Calculated properties

1. KAlP2S6 (Fdd2): r2SCAN+rVV10 shifted to the HSE06 gap RI (long-wavelength limit) 2.12, high-frequency relative permittivity 4.49, index of refraction n for 589 nm light 2.20, optical anisotropy Δn in the long-wavelength limit 0.179, optical birefringence at 589 nm 0.207, Abbe value 19
2. monoclinic Cs2NdSmSe4 (P2/m): r2SCAN+rVV10 shifted to the HSE06 gap RI (long-wavelength limit) 2.29, high-frequency relative permittivity 5.26, index of refraction n for 589 nm light 2.46, optical anisotropy Δn in the long-wavelength limit 0.090, optical birefringence at 589 nm 0.129, E_onset (direct absorption, α = 1/μm) 3.09 eV
3. ZnCrSnF6 (Cc): r2SCAN+U shifted to the HSE06 gap RI (long-wavelength limit) 1.61, high-frequency relative permittivity 2.58, index of refraction n for 589 nm light 1.63, optical anisotropy Δn in the long-wavelength limit 0.011, optical birefringence at 589 nm 0.014, Abbe value 33
4. trigonal NaBaTbBr6 (P-31c): r2SCAN+rVV10 shifted to the HSE06 gap RI (long-wavelength limit) 1.77, high-frequency relative permittivity 3.12, index of refraction n for 589 nm light 1.80, optical anisotropy Δn in the long-wavelength limit 0.005, optical birefringence at 589 nm 0.005, Abbe value 31
5. hexagonal La3(SeO3)4F (P63mc): r2SCAN shifted to the HSE06 gap RI (long-wavelength limit) 1.75, high-frequency relative permittivity 3.06, index of refraction n for 589 nm light 1.78, optical anisotropy Δn in the long-wavelength limit 0.001, optical birefringence at 589 nm 0.000, Abbe value 41
6. cubic PbMg6O8 (Fm-3m): r2SCAN shifted to the HSE06 gap RI (long-wavelength limit) 1.81, high-frequency relative permittivity 3.28, index of refraction n for 589 nm light 1.84, Abbe value 37, E_onset (direct absorption, α = 1/μm) 4.53 eV, computed E_onset − E_g 0.71 eV
7. trigonal KYPuCl6 (P-31c): r2SCAN+rVV10 shifted to the HSE06 gap RI (long-wavelength limit) 1.87, high-frequency relative permittivity 3.49, index of refraction n for 589 nm light 1.48, optical anisotropy Δn in the long-wavelength limit 0.230, optical birefringence at 589 nm 0.155, E_onset (direct absorption, α = 1/μm) 1.78 eV
8. monoclinic V(SH)S (P21/m): r2SCAN+rVV10 shifted to the HSE06 gap RI (long-wavelength limit) 2.70, high-frequency relative permittivity 7.28, index of refraction n for 589 nm light 3.55, optical anisotropy Δn in the long-wavelength limit 0.317, optical birefringence at 589 nm 1.375, E_onset (direct absorption, α = 1/μm) 1.75 eV
9. K4Pr3NpS8 (R-3m): r2SCAN+rVV10 shifted to the HSE06 gap RI (long-wavelength limit) 2.21, high-frequency relative permittivity 4.87, index of refraction n for 589 nm light 2.42, optical anisotropy Δn in the long-wavelength limit 0.204, optical birefringence at 589 nm 0.397, E_onset (direct absorption, α = 1/μm) 1.88 eV
10. trigonal Sr3Ga3Ge2NbO14 (P321): r2SCAN shifted to the HSE06 gap RI (long-wavelength limit) 1.83, high-frequency relative permittivity 3.33, index of refraction n for 589 nm light 1.86, optical anisotropy Δn in the long-wavelength limit 0.064, optical birefringence at 589 nm 0.070, Abbe value 39
11. triclinic C18H14N2O3 (P-1): r2SCAN+rVV10 shifted to the HSE06 gap RI (long-wavelength limit) 1.90, high-frequency relative permittivity 3.61, index of refraction n for 589 nm light 2.00, optical anisotropy Δn in the long-wavelength limit 0.631, optical birefringence at 589 nm 0.780, Abbe value 10
12. tetragonal SbF3 (P4/nmm): r2SCAN+rVV10 shifted to the HSE06 gap RI (long-wavelength limit) 1.58, high-frequency relative permittivity 2.49, index of refraction n for 589 nm light 1.62, optical anisotropy Δn in the long-wavelength limit 0.135, optical birefringence at 589 nm 0.158, Abbe value 22; vs measured: SbF3 (Ama2): refractive index 1.587 (powder, at 589 nm, least principal value, grain immersion in white light)